First-principles data

[DFT-PBEsol] ordered GeTe0.75Se0.25 (R3m): C44 = 44.31 GPa, highest zone-center phonon frequency of the computed cell = 154.3 cm^-1, energy of mixing ΔE_mix (reference states: GeTe and GeSe, both in space group R3m) = 14.66 meV atom⁻¹, Poisson's ratio (Voigt–Reuss–Hill average) = 0.211, speed of sound (longitudinal, polycrystalline) = 3.745 km s⁻¹, aggregate shear-wave velocity VS = 2.266 km s⁻¹
[hybrid DFT (HSE06)] TiAs2 (P6422): V/N = 16.1 A^3/atom
[RPA@r²SCAN] sodium tetrahydrogallate (NaGaH4) (Cmcm): formation energy = -0.16 eV per atom
[DFT-PBEsol] ordered PbSe0.25S0.5Te0.25 (C2/m): B0 = 54 GPa
[SCC-DFTB (tight binding)] lonsdaleite silicon: computed minimum direct energy gap = 1.256 eV; vs observed: Si (phase not stated): smallest direct gap = 3.4 eV (4 K)
[r²SCAN+SOC] BaMgSnSe4 (P4/nbm) (remark: doubtful: it includes the strain energy of another functional's geometry): formation energy = -1.34 eV per atom
[PET-OMat-S (machine-learned potential)] Ag2ZnSiS4 (Pmn21), -2% biaxial strain in the (001) plane: V/N = 20.8 A^3/atom
[DFT-PBEsol] AgAu2TeSe3Cl (Cm): V/N = 25.5 A^3/atom
[PET-OMat-S (machine-learned potential)] Cu3Co4Ge2 (P-3m1): C44 = 50.49 GPa, Poisson's ratio (Voigt–Reuss–Hill average) = 0.358, speed of sound (longitudinal, polycrystalline) = 5.128 km s⁻¹, aggregate shear-wave velocity VS = 2.408 km s⁻¹, Debye temperature derived from elastic moduli = 356.2 K
[HSE03] SrPt2ZnAl (I-4m2): DOS within ~0.2 eV of EF = 0.336 states/eV per atom
[HSE06+BSE] LuYO4 (Cm) (remark: doubtful): binding energy E_bind of the lowest momentum-direct exciton = 2.025 eV, E_opt (first bright exciton) = 3.844 eV, refractive index n at 589 nm with electron-hole interaction = 2.012
[BEEF-vdW] Sc2PdCu2 (I4/mmm): V/N = 16.7 A^3/atom
[HSEsol] CdAlSiN3 (P21): softest optical mode frequency at q = 0 (negative if unstable) = 117.3 cm^-1
[AM05] PtIrNi2Si2 (P3m1) (remark: doubtful: it relaxed to a cell whose proportions differ from the given one's by over 8%): formation energy = -0.55 eV per atom
[HISS+SOC] Pb2ZnSSe2 (Imm2): computed minimum direct energy gap = 2.008 eV, hole effective mass (harmonic mean over directions) = 0.662 m0
[PET-OMAD-S (machine-learned potential)] copper zinc tin sulfide (Cu2ZnSnS4) (I-42m): average κL at 300 K = 10.99 W/(m K), lattice thermal conductivity perpendicular to the c axis at 300 K = 11.47 W/(m K), κL along the c axis at 300 K = 10.04 W/(m K), isotropic average of the lattice thermal conductivity tensor at 300 K in the absence of isotopic disorder = 11.20 W/(m K); vs observed: thermal conductivity = 3 W/(m K) (300 K, measured total conductivity of a poor electrical conductor)
[hybrid DFT (HSE06)] hexagonal cadmium telluride, at p = 2 GPa: softest optical mode frequency at q = 0 (negative if unstable) = 26.93 cm^-1
[DFT (r2SCAN)] AgZn2AlSeS3 (Cm): density = 4.327 g/cm³, average distance from each atom to its closest neighbor = 2.330 Å, lattice parameter a = 7.913 Å, lattice constant b = 7.941 Å, lattice parameter c = 6.641 Å, conventional unit cell angle β = 125.8 °
[PET-OMat-S (machine-learned potential)] Cd2HgS2Te (Imm2), +3% biaxial (010) strain at constant perpendicular cell length (remark: without LO-TO splitting): highest optical phonon frequency at Γ = 232 cm^-1
[hybrid DFT (HSE06)] Rb2AcBiS4 (P2/m): computed minimum direct energy gap = 2.825 eV
[DFT-PBEsol] AuPdSn (F-43m): V/N = 20.4 A^3/atom
[PET-OMat-S (machine-learned potential)] WTa2V3C3 (P3m1): C44 = 82.17 GPa, Poisson's ratio (Voigt–Reuss–Hill average) = 0.302, speed of sound (longitudinal, polycrystalline) = 5.889 km s⁻¹, aggregate shear-wave velocity VS = 3.136 km s⁻¹, Debye temperature derived from elastic moduli = 452.8 K
[r²SCAN+rVV10] Ba2AgCuP2 (P-6m2): V/N = 24.5 A^3/atom
[DFT (r2SCAN)] CuPO4 (I-4) (remark: without LO-TO splitting): highest optical phonon frequency at Γ = 983 cm^-1